DFT results

Pt3NiSi4 (space group Pm) / PET-OMat-S (machine-learned potential) / formation energy -0.6 eV/atom
MoReS2Se2 (space group P3m1) / DFT-PBEsol / density of states within about 0.2 eV of the Fermi level 0.469 states/eV per atom
GeSiO4 (space group Pnc2) / DFT (r2SCAN) / computed smallest direct gap 4.199 eV
WMoSe4 (space group P-6m2), biaxial ε_∥ = +3.6%, (0001) plane / DFT (LDA) (remark: without LO-TO splitting) / highest zone-center phonon 344 cm-1
MnO (space group R-3m), -3% biaxial strain in the (0001) plane / DFT-PBE / strain normal to the (0001) plane 3.255 %
In2Ga2Se3Te (space group Fmm2), applied [010]–[001] shear of +5.4% / DFT-PBEsol / mean distance to the nearest neighbour 2.640 Å / shortest distance from Te to its first shell of neighbours 2.639 Å / longest distance from Te to its first shell of neighbours 2.639 Å
Ba3HfZr2O9 (space group Cmmm), biaxial ε_∥ = +3%, (001) plane / DFT-PBEsol / electron effective mass 0.50 m_e
MgZn2-type ZrRu2 / SCAN / volume 16 Å³/atom [experiment: volume 16.23 Å³/atom (diffraction)]
CrMoCN (space group R3m) / revPBE / magnetic moment 0.3 μB/atom
Fe3Co2Pt (space group Cmmm) / DFT-PBE / volume 12 Å³/atom
Mg10ZnPb (space group P-62m), biaxial ε_∥ = -0.75%, (0001) plane / DFT-PBEsol / volume 22 Å³/atom
Ti3Ir3GeSi2 (space group P-62m) / PET-OMat-S (machine-learned potential) / formation energy -0.9 eV/atom
Cu2SeTe (space group P-6m2), +1.6% uniaxial strain parallel to [0001] / DFT (r2SCAN) / computed band gap 0.0 eV
SrTiO3 (space group Amm2), +3% uniaxial strain parallel to [001] / DFT-PBE / longest distance from Sr to its first shell of neighbours 3.120 Å / mean transverse strain -0.417 %
BaSrW2O8 (space group I-4) / DFT (LDA) / elastic constant C33 99.92 GPa / elastic constant C44 31.97 GPa / Poisson's ratio (Hill average) 0.328 / longitudinal speed of sound in a polycrystal 4.210 km/s / transverse speed of sound in a polycrystal 2.129 km/s / elastic Debye temperature 289.0 K
Nb3CN2 (space group R32) / DFT (r2SCAN) (remark: doubtful: it includes the strain energy of another functional's geometry) / formation energy -1.0 eV/atom
InGaAsSb (space group Pmm2), biaxial ε_∥ = -0.75%, (001) plane / DFT-PBEsol / energy relative to the unstrained cell 0.937 meV/atom / mean in-plane stress, positive in tension -0.601 GPa
YGa2Al3N6 (space group Cm) / DFT-PBEsol / density 4.631 g/cm³ / mean distance to the nearest neighbour 1.921 Å / lattice constant a 5.656 Å / lattice constant b 9.776 Å / lattice constant c 5.102 Å / β of the conventional cell 90.10 °
CdZn3SeTe3 (space group P4/mmm) / DFT-PBEsol / formation energy -0.2 eV/atom
Nb3WO8 (space group P2/m), -2% uniaxial strain parallel to [010] / PET-MAD-S 1.6 (machine-learned potential) / energy relative to the unstrained cell 3.812 meV/atom / uniaxial stress, positive in tension -5.460 GPa
TiB2 (space group P6/mmm), at p = 16 GPa / DFT (r2SCAN) / lattice constant a 2.979 Å / lattice constant c 3.153 Å / density 4.763 g/cm³ / mean distance to the nearest neighbour 1.924 Å [experiment: TiB2 (P6/mmm) at ambient pressure: a = 3.03, c = 3.23 Å, density 4.5 g/cm³ (whisker)]
Pt2Ga3 (space group P-3m1) / CHGNet 0.3.0 (machine-learned potential) / volume 17 Å³/atom [experiment: volume 15.95 Å³/atom (diffraction)]
Ba3ZrTi2O9 (space group Cmmm), -0.8% uniaxial strain along [100] / DFT-PBE / computed smallest direct gap 2.100 eV
Ge2Ga2Te5 (space group P-3m1), biaxial ε_∥ = +1.2%, (0001) plane / r2SCAN+rVV10 / volume 27 Å³/atom